| crystal | symmetry | case | theory | remark | result | measured |
|---|---|---|---|---|---|---|
| NaCl-type RbBr | - | - | PBE+D3 | - | formation enthalpy -1.8 eV per atom | formation enthalpy = -394.6 kJ/mol (cubic, 298 K) |
| phenakite (Be2SiO4) | - | - | GGA-PBE | - | formation enthalpy -2.8 eV per atom | formation enthalpy = -2145.6 kJ/mol (298 K) |
| cubic TiBr4 | - | - | vdW-DF-cx | - | calculated Eg^dir 2.68 eV | - |
| Cs3Nb2AsSe11 | Cc, No. 9 | - | HSEsol | - | calculated Eg^dir 2.05 eV | - |
| CrF2 | P21/c, No. 14 | - | r²SCAN-L | - | average volume per atom 13 Å³/atom | volume = 12.96 Å³/atom (diffraction) |
| LiLuF4 | I41/a, No. 88 | - | B3LYP | - | G_iso 37.6 GPa; E_iso 98.3 GPa; orientation-averaged Poisson's ratio 0.309; c11 131 GPa; c12 52.6 GPa; c13 61.5 GPa | - |
| YFe3 | R-3m, No. 166 | - | B3LYP | - | spin moment of yttrium 0.62 μ_B; spin moment of iron 2.85 μ_B | ordered moment = 1.77 μB (polycrystal, for Fe, 2 K, mean over Fe sites) |
| spinel ZnMn2O4 | - | - | r²SCANh | without LO-TO splitting | maximum zone-center phonon frequency (no LO-TO splitting) 693 cm^-1 | highest zone-centre phonon = 679 cm⁻¹ (tetragonal spinel, ceramic, 300 K, micro-Raman scattering) |
| Cu2ZnGeSe4 | I-4 | - | r²SCAN+D3 | - | average volume per atom 21 Å³/atom | Cu2ZnGeSe4 (I-42m): volume = 21.73 Å³/atom (diffraction) |
| Ni31Si12 | P321, No. 150 | - | LDA | - | compression modulus 244 GPa | - |
| defect chalcopyrite HgGa2S4 | - | - | OFR2 | - | average volume per atom 22 Å³/atom | volume = 22.21 Å³/atom (diffraction) |
| AgIO3 | Pca21, No. 29 | - | r²SCAN, corrected for spin-orbit coupling | - | formation enthalpy -0.3 eV per atom | formation enthalpy = -171.1 kJ/mol, or -0.3547 eV/atom (298 K) |
| Cs2AgSbCl6 double perovskite | Fm-3m, No. 225 | - | HSEsol | - | cell length a 10.595 Å | a = 10.713 Å (powder X-ray diffraction) |
| orthorhombic LaInO3 | Pnma, No. 62 | at the r²SCAN equilibrium geometry | r²SCAN0 | - | calculated Eg^dir 5.46 eV | - |
| anatase (TiO2) | - | - | BEEF-vdW | without LO-TO splitting | maximum zone-center phonon frequency (no LO-TO splitting) 591 cm^-1 | highest zone-centre phonon = 639 cm⁻¹ (anatase, powder, Raman) |
| Ag2GeS3 | Cmc21 | - | rev-vdW-DF2 | - | average volume per atom 22 Å³/atom | volume = 22.06 Å³/atom (diffraction) |
| monoclinic Cu2GeS3 | Cc, No. 9 | - | revPBE | - | c33 117 GPa; c44 26.7 GPa; c66 37.0 GPa | - |
| α-CsCl | Pm-3m | - | r²SCAN-L | without LO-TO splitting | maximum zone-center phonon frequency (no LO-TO splitting) 97 cm^-1 | CsCl (Pm-3m): highest zone-centre phonon = 101 cm⁻¹ (film, far-infrared transmission) |
| Na2Zn3(SeO3)4 | C2/c, No. 15 | - | revTPSS | - | average volume per atom 15 Å³/atom | volume = 14.16 Å³/atom (293 K, diffraction) |
| bcc Fe | Im-3m, No. 229 | - | GGA-PBEsol | - | P-wave velocity 6.57 km/s; vT 3.53 km/s; TD 527 K | longitudinal speed of sound = 5.85 km/s (293 K, isotropic solid), transverse speed of sound = 3.24 km/s (α, 298 K), Debye temperature = 453 K (calorimetric, fit to whole heat capacity curve) |
| Fe2(SeO3)3 | P63/m | - | HSE06+D3 | D3 may have made this false | spin moment of iron 3.98 μ_B | - |
| LaAu2Ge2 | I4/mmm, No. 139 | - | r²SCAN | - | cell length a 4.469 Å; length of lattice vector c 10.490 Å | a = 4.422, c = 10.45 Å (ThCr2Si2-type tetragonal, 300 K, powder XRD) |
| In2Te3 | Imm2 | - | BEEF-vdW | - | average volume per atom 39 Å³/atom | In2Te3 (F-43m): volume = 35.18 Å³/atom (diffraction) |
| Cs2HfF6 | P-3m1, No. 164 | - | r²SCAN0 | the highest of several in any direction | zone-centre longitudinal optic mode frequency 544 cm^-1 | - |
| P-phase NaNbO3 | Pbcm | - | HSE06 | - | calculated VBM–CBM gap 3.9 eV | band gap = 3.26 eV |
| calcite-type FeBO3 | R-3c, No. 167 | - | GGA-PBE | the highest of several in any direction | zone-centre longitudinal optic mode frequency 1246 cm^-1 | - |
| dolomite (CaMg(CO3)2) | - | - | r²SCAN+D4 | - | formation enthalpy -2.4 eV per atom | formation enthalpy = -2326.3 kJ/mol, or -2.411 eV/atom (298.15 K) |
| TbB4 | P4/mbm, No. 127 | - | LAK | - | cell length a 7.130 Å; length of lattice vector c 4.043 Å | a = 7.119, c = 4.029 Å (295 K, synchrotron powder XRD) |
| tetragonal Fe2B | I4/mcm | - | revPBE | - | formation enthalpy -0.3 eV per atom | formation enthalpy = -17 kcal/mol (298 K) |
| KB3O5 | P21/c, No. 14 | - | r²SCAN0 | - | calculated VBM–CBM gap 8.1 eV | - |
| HoPO4 | I41/amd | - | RPBE | the highest of several in any direction | zone-centre longitudinal optic mode frequency 1119 cm^-1 | - |
| BiCu3S3 | P212121, No. 19 | - | GGA-PBE | the highest of several in any direction | zone-centre longitudinal optic mode frequency 328 cm^-1 | - |